DFT results

PET-OMAD-S (machine-learned potential) predicts that cubic LiRuGa₂ (Fm-3m) has an atomic volume of 13.4 Å³ per atom. In the lab, it shows a volume of 14.03 Å³/atom (diffraction).
DFT (r2SCAN) predicts that C15 Laves phase TaV₂ (at 2 gigapascals) has an atomic volume of 14.8 Å³ per atom. Measurements on TaV2 (Fd-3m) at ambient pressure find a volume of 15.29 Å³/atom (diffraction).
DFT (PBEsol) gives rhombohedral AlBP₂ (R3m) (remark: without LO-TO splitting) a top zone-centre optical mode of 706 cm-1.
GFN1-xTB (tight binding) gives Ir (+3% isotropic strain within the (001) plane) an atomic volume of 15.8 Å³ per atom. In experiments on unstrained Ir (Fm-3m), the volume is 14.15 Å³/atom (diffraction).
DFT (PBEsol) gives hexagonal La2O2S (P-3m1) (+2.4% biaxial strain in the (0001) plane) a reciprocal of the direction-averaged inverse hole effective mass of 1.901 m_0, an energy relative to the unstrained structure of 12.17 meV atom⁻¹ and an avg. in-plane stress (+ = tension) of 4.071 GPa.
GW (G0W0@PBE) gives 2H-SiC (P63mc) (+4.5% biaxial strain in the (10-10) plane) a calculated energy band gap of 2.75 eV. In the lab, unstrained SiC (2H, P63mc) shows a band gap of 3.3 eV (298 K, indirect, approximate).
PET-OMAD-S (machine-learned potential) predicts that tetragonal PdS (P4₂/mmc) has an elastic stiffness c44 of 13.61 GPa, a Poisson's ratio (Hill) of 0.420, a polycrystalline longitudinal sound velocity of 4.538 km/s, a vt (polycrystal) of 1.689 km/s and a θD^el of 216.4 K.
DFT (PBEsol) predicts that hexagonal Mo₂CAl (P-6m2) (remark: without LO-TO splitting) has a top zone-centre optical mode of 664 cm-1.
PET-OMAD-S (machine-learned potential) predicts that cubic BaSnO3 (Pm-3m) (at 5 GPa) has a polycrystalline shear modulus in the Voigt-Reuss-Hill approximation of 104.0 GPa, an isotropic Young's modulus in the Voigt–Reuss–Hill (VRH) scheme of 260.0 GPa, an elastic stiffness c11 of 321.6 GPa, an elastic stiffness c12 of 99.14 GPa, an elastic stiffness c44 of 99.44 GPa and a Poisson's ratio (Hill) of 0.250. Measurements on BaSnO3 (Pm-3m) at ambient pressure find a shear modulus of 99.9 GPa (polycrystal, 95% dense, ultrasonic pulse-echo) and a Young's modulus of 244 GPa (ceramic, 298 K, 95% dense). Measurements on BaSnO3 (cubic, Pm-3m) at ambient pressure find a Poisson's ratio of 0.22 (ceramic).
MACE-MPA-0 (machine-learned potential) predicts that rock-salt TaC (Fm-3m) (+0.8% isotropic strain within the (001) plane) has an energy relative to the unstrained structure of 3.603 meV atom⁻¹ and an avg. in-plane stress (+ = tension) of 6.349 GPa.
DFT (r2SCAN) predicts that trigonal TiNbB (P3m1) (remark: doubtful) has a Drude plasma energy ħω_p along the c axis of 2.046 eV.
DFT (PBEsol) predicts that ScY2GaN4 (R-3m) (remark: without LO-TO splitting) has a top zone-centre optical mode of 603 cm-1.
GW (G0W0@PBE) predicts that LaBi2O4Cl (P4/mmm) has a calculated Eg (direct) of 2.219 eV. In the lab, LaBi2O4Cl (P21/c) shows a band gap of 2.79 eV (powder, optical absorption edge).
DFT (PBEsol) predicts that 2H-Si has a bulk modulus K of 94 GPa. Measurements on Si (Fd-3m) find a bulk modulus of 100 GPa (single crystal, 298 K, from single-crystal elastic constants).
WC predicts that MgZnSe2 (P3m1) has a conduction-band effective mass of 0.12 m_0.
GW (G0W0@PBEsol) predicts that rock-salt BaSe (Fm-3m) has a calculated Eg (direct) of 3.395 eV. As measured, it has a smallest direct gap of 3.66 eV (NaCl structure, 2 K, at X).